Simulation summary

InGaPAs (P3m1) by PW91 → lowest optical phonon at the zone centre (negative if imaginary) 53.86 cm⁻¹
GeSi2O6 (C2), -2.4% biaxial strain in the (001) plane by GGA-PBEsol → energy relative to the unstrained cell 4.421 meV/atom, mean in-plane stress, positive in tension -1.966 GPa
V2MoO8, sheet, +1% uniaxial strain along a shortest lattice vector, other dimensions held by rSCAN (remark: doubtful) → ionization potential 8.80 eV
In5BN6 (Cm) by GGA-PBE → volume 13.9 Å³ per atom
rubidium triiodoplumbate (Pm-3m), at 2 GPa by HSE → calculated smallest direct gap 0.990 eV
AgBiCl4, sheet by GGA-PBE → electron affinity 4.80 eV
Ba2ZrTiO6 (Pmm2), +1% biaxial strain in the (010) plane, other dimensions held by vdW-DF-cx → calculated smallest direct gap 2.738 eV
Ga2AlPSb2 (P3m1) by PET-OMat-S (machine-learned potential) → elastic constant C44 27.49 GPa
HfSSe (P2/m) by PET-OMat-S+D3(BJ) (machine-learned potential) → lowest optical phonon at the zone centre (negative if imaginary) 60.78 cm⁻¹
cubic tricesium antimonide, +2.4% uniaxial strain along [110], other dimensions held by RPBE → mean electron mass 0.20 electron masses
In4GaP5 (R3m) by DFT-LDA (remark: doubtful: it includes the strain energy of another functional's geometry) → energy of formation -0.20 eV per atom
Ni2MnHg (Fm-3m) by GGA-PBE → lowest optical phonon at the zone centre (negative if imaginary) 155.7 cm⁻¹
Ti2P4S (P-6m2) by PW91 → calculated band gap 0.00 eV
osbornite (titanium(III) nitride), -1.5% uniaxial strain along [001] by GGA-PBEsol → density of states within about 0.2 eV of the Fermi level 0.396 states/eV per atom, mean Fermi velocity 7.430 10⁵ m/s, energy relative to the unstrained cell 4.422 meV/atom, uniaxial stress, positive in tension -10.23 GPa
In4GaP4As (Imm2) by GGA-PBE → energy of formation -0.25 eV per atom
Pd3Ru2PtSi3 (Amm2), +2% biaxial strain in the (001) plane, other dimensions held by GGA-PBE → density of states within about 0.2 eV of the Fermi level 0.593 states/eV per atom, energy relative to the unstrained cell 13.97 meV/atom, mean in-plane stress, positive in tension 7.369 GPa
K2Si2O5 (I41/a), +2% biaxial strain in the (110) plane, other dimensions held by GGA-PBEsol → mean electron mass 0.51 electron masses
Hg2BiBr (P3m1) by GGA-PBE → density 8.284 g/cm³, mean distance to the nearest neighbour 2.914 Å, lattice constant a 4.512 Å, lattice constant c 7.844 Å, mean distance from the Bi site to its 6 nearest neighbours 3.062 Å
MgZrO3 (Cmcm) by GLLB-SC → calculated band gap 6.52 eV
YScInN3 (I4mm), +3% biaxial strain in the (110) plane by PET-OMat-S (machine-learned potential) → volume 13.7 Å³ per atom
KBe2BO3F2 (R32) by AM05 → hole mass (harmonic mean over directions) 2.690 m_e
SrHg (Pm-3m) by GGA-PBE → density of states within about 0.2 eV of the Fermi level 0.578 states/eV per atom, mean Fermi velocity 6.458 10⁵ m/s, Drude plasma energy (mean over directions) 5.108 eV, resistivity times mean free path, ρλ (mean over directions) 15.77 10⁻¹⁶ Ω m²
HfPdSe2Te2 (Pm) by PBE+D3(BJ) → energy of formation -0.62 eV per atom
high quartz (silicon(IV) oxide), +1.5% uniaxial strain along [1-100] by non-SCC DFTB (tight binding) → volume 13.1 Å³ per atom [expt.: unstrained SiO2 (P6222): volume = 13.23 Å³/atom (diffraction)]